crystal & space group & system & theory & remark & result & observed \\
\hline
CsSrBi & P4/nmm, No. 129 & under an applied pressure of 2 GPa & r²SCAN & - & calculated band gap 1.52 eV & - \\
Cd4Mg3S2Se5 & R3m & - & SevenNet-l3i5+D3(BJ) (machine-learned potential) & - & formation energy -0.88 eV per atom & - \\
In2Zn2O5 & P-3m1 & on the lattice of Sc2Zn2O5 & RS-DDH & - & calculated band gap 2.79 eV & In2Zn2O5 (phase not stated): band gap 2.9 eV (3.6e+20 carriers per cm³) \\
IrAuCu4 & Pmmm, No. 47 & - & LDA & doubtful: it includes the strain energy of another functional's geometry & formation energy 0.09 eV per atom & - \\
CaSiSe3 & Pm-3m, No. 221 & - & GAM & - & density of states within about 0.2 eV of the Fermi level 0.481 states/eV per atom; shear modulus (Hill average) 22.62 GPa; Young's modulus (Hill average) 59.05 GPa; elastic constant C11 90.29 GPa; elastic constant C12 30.59 GPa; elastic constant C44 18.77 GPa & - \\
Ca2Au4Zn3Ga & P-4m2, No. 115 & ε_[110] = -4.5%, uniaxial & GGA-PBEsol & - & density of states within about 0.2 eV of the Fermi level 0.406 states/eV per atom; energy relative to the unstrained cell 8.054 meV/atom; uniaxial stress, positive in tension -3.442 GPa & - \\
AlMo5 & Cmmm, No. 65 & +1.5% equibiaxial strain in (010) & HSE06 & - & volume 15.5 Å³ per atom & - \\
Au3GaSbBi & P21/m, No. 11 & - & rMS-RPBEl & doubtful: it includes the strain energy of another functional's geometry & formation energy -0.10 eV per atom & - \\
Ag4InSn2Sb & I4/mmm & - & LDA & - & formation energy 0.15 eV per atom & - \\
zinc oxide & I4/m, No. 87 & - & HSE06 & - & lattice constant a 8.239 Å; lattice constant c 3.371 Å; density 4.725 g/cm³; mean distance to the nearest neighbour 1.913 Å & ZnO (wurtzite, P63mc): density 5.675 g/cm³ (298 K, X-ray) \\
Pd5Au & P4/mmm & - & GGA-PBEsol & - & bulk modulus 200 GPa & - \\
Nb4W3Mo2 & P-3m1, No. 164 & - & HSE06 & - & volume 16.5 Å³ per atom & - \\
Ga7N5P2 & I-4m2, No. 119 & ε_[001] = -1%, uniaxial & PET-OMAD-S (machine-learned potential) & - & volume 13.5 Å³ per atom & - \\
SrMgPd2Zn & I-4m2, No. 119 & - & PET-MAD-S 1.6 (machine-learned potential) & without LO-TO splitting & highest zone-center phonon frequency 266 cm⁻¹ & - \\
xenon & P63/mmc, No. 194 & -3.6% biaxial strain in (0001), no Poisson relaxation & HSE06+D3 & - & calculated band gap 7.36 eV & unstrained Xe (Fm-3m): band gap 9.3 eV (exciton series limit in absorption and reflection) \\
SrCrO2 & P4/mmm, No. 123 & +2% equibiaxial strain in (100) & r²SCAN & - & net magnetic moment 0.00 μB per atom & - \\